DFT results

At the PBE+D3(BJ) level, LiYPCl in R3m (+0.75% biaxial strain in the (0001) plane) shows a length of lattice vector a of 3.975 angstrom, a lattice parameter c of 18.80 angstrom, a mass per unit volume of 3.143 g/cm^3, an average nearest-neighbour interatomic distance of 2.653 angstrom, a distance from lithium to the closest atom in its first coordination shell of 2.528 angstrom and a first-shell Li bond distance (max.) of 2.528 angstrom.

At the r2SCAN level, NaBaZrBiO6 in P4/nmm (ε_[110] = -1.5%, uniaxial) shows a length of lattice vector a of 5.851 angstrom, a lattice parameter c of 8.392 angstrom, a mass per unit volume of 6.434 g/cm^3, an average nearest-neighbour interatomic distance of 2.232 angstrom, a distance from oxygen to the closest atom in its first coordination shell of 2.013 angstrom and a first-shell O bond distance (max.) of 2.184 angstrom.

According to r2SCAN, ordered Ge0.5Si0.5O2 in F-43m has a CBM effective mass of 0.50 m_0.

According to PBEsol, ordered HgS0.5Te0.5 in P3m1 has a formation energy per atom of -0.1 eV/atom.

According to PET-OMAD-S (machine-learned potential), Al2B3N4Sb in Cm has a min. optical phonon freq. at Γ (imag. as negative) of -26.70 cm⁻¹.

According to PBEsol, TaGe in F-43m has a mass per unit volume of 8.678 g/cm^3, an average nearest-neighbour interatomic distance of 2.507 angstrom, a length of lattice vector a of 5.790 angstrom and a mean bond length between the Ta site and its 4 nearest neighbours of 2.507 angstrom.

According to PBEsol, Al2TaCo3 in Cm has a total magnetic moment per atom of 0.1 μB/atom.

According to PET-MAD-S 1.6 (machine-learned potential), Rb2CaZnF6 in P4/mmm has a formation energy per atom of -3.3 eV/atom.

At the mBJ level, ScGaAl2N4 in P3m1 (-1.5% isotropic strain within the (0001) plane) shows a calculated E_gap of 3.7 eV.

According to PBE, Li2TaNbO6 in P4/m (at 5 GPa) has a length of lattice vector a of 5.353 angstrom, a lattice parameter c of 3.912 angstrom, a mass per unit volume of 5.685 g/cm^3, an average nearest-neighbour interatomic distance of 2.044 angstrom, a distance from tantalum to the closest atom in its first coordination shell of 1.956 angstrom and a first-shell Ta bond distance (max.) of 1.982 angstrom.

At the r2SCAN level, TiO2 in P3121 (ε_[11-20] = +1%, uniaxial) shows an average transverse strain of -0.373 %.

At the PET-OMAD-S (machine-learned potential) level, ordered GeTe0.25Se0.75 in R3m shows an elastic modulus C44 of 34.74 GPa, a polycrystalline Poisson's ratio ν (Hill average) of 0.245, an isotropic aggregate VP of 3.451 km/s, a transverse sound velocity vt of the polycrystalline aggregate of 2.007 km/s and an elastic-constant Debye temperature TD of 231.4 K.

According to PBEsol, RuAl2 in I4/mmm (at a pressure of 10 GPa) has a volume change of -4.886 %.

According to PW91, ordered CdSe0.25Te0.75 in Cm (+2.4% isotropic strain within the (100) plane) has a CBM effective mass of 0.05 m_0.

According to rev-vdW-DF2, W in Im-3m has a V/N of 16 Å³/atom. Measurements on it find a volume of 15.85 Å³/atom (diffraction).

According to RPBE, RuIr2Si6 in I4/mmm has a V/N of 16 Å³/atom.

According to r2SCAN, B2AsSb in P3m1 has a formation energy per atom of 0.2 eV/atom.

According to PW91, CoWP in Pnma (ε_[010] = +1%, uniaxial) has a V/N of 12 Å³/atom.

According to MACE-MPA-0 (machine-learned potential), FeAu4 in R-3m has a Hill shear modulus of 17.83 GPa, a Young's modulus (Voigt–Reuss–Hill average) of 51.14 GPa, an elastic modulus C11 of 153.0 GPa, an elastic modulus C12 of 119.9 GPa, an elastic modulus C13 of 109.0 GPa and an elastic modulus C33 of 174.4 GPa.

According to PBEsol, CrVCN in P4/mmm has a V/N of 8 Å³/atom.

At the PBEsol level, ordered Hf0.75Ti0.25N in R-3m shows a calculated E_gap of 0.0 eV.

According to PBEsol, Cs3BiSbBr9 in P3m1 (+3.38% [11-20]/[1-100] shear strain) has a calculated E_gap of 2.1 eV.

According to PET-OMat-S (machine-learned potential), cubic perovskite PbCrO3 in Pm-3m (in the unit cell of PbTiO3) has a bulk modulus of 111 GPa. Experiment gives PbCrO3 (cubic perovskite, low-pressure phase, Pm-3m) a bulk modulus of 59 GPa (298 K, equation-of-state fit with pressure derivative fixed at 4, high-pressure XRD).

At the PBE level, CsPbI3 in Pm-3m (at 2 GPa) shows a V/N of 47 Å³/atom. As measured, CsPbI3 (Pnma) at ambient pressure has a volume of 44.51 Å³/atom (295 K, diffraction).

According to PBE, HfSi3C4 in P3m1 has a formation energy per atom of -0.2 eV/atom.

At the LDA level, 2H-CuScO2 in P63/mmc shows a V/N of 12 Å³/atom. In the lab, CuScO2 (P63/mmc) shows a volume of 12.78 Å³/atom (11 K, diffraction).

According to PET-OMAD-S (machine-learned potential), WPBi in Pmn21 has a formation energy per atom of 0.3 eV/atom.

At the LDA level, Au2InSnSb2 in R3m shows a density of states within about 0.2 eV of the Fermi energy of 0.440 states/eV per atom.

According to PBEsol, Mg2Zn2S3Se in P3m1 has a V/N of 22 Å³/atom.

According to PBEsol, hcp Zn has a density of states within about 0.2 eV of the Fermi energy of 0.260 states/eV per atom and a ⟨vF⟩ of 10.93 10⁵ m/s.

At the PBEsol level, beta-TaNO (remark: doubtful) shows a hole eff. mass (directional harmonic avg.) of 1.191 m_0.

At the optB88-vdW level, Zr2Ti2Si3Ge in Pm shows a density of states within about 0.2 eV of the Fermi energy of 0.281 states/eV per atom.